Calculated properties

According to MACE-MPA-0+D3(BJ) (machine-learned potential), barium carbonate (R3m, rhombohedral) has a volume of 15.6 Å³/atom. When BaCO3 (Pnma) is measured, the volume is 15.22 Å³/atom (diffraction).

According to vdW-DF-cx, the Zr-Sc-Zn compound Zr3Sc2Zn (P4/mmm, tetragonal) has a volume of 21.0 Å³/atom.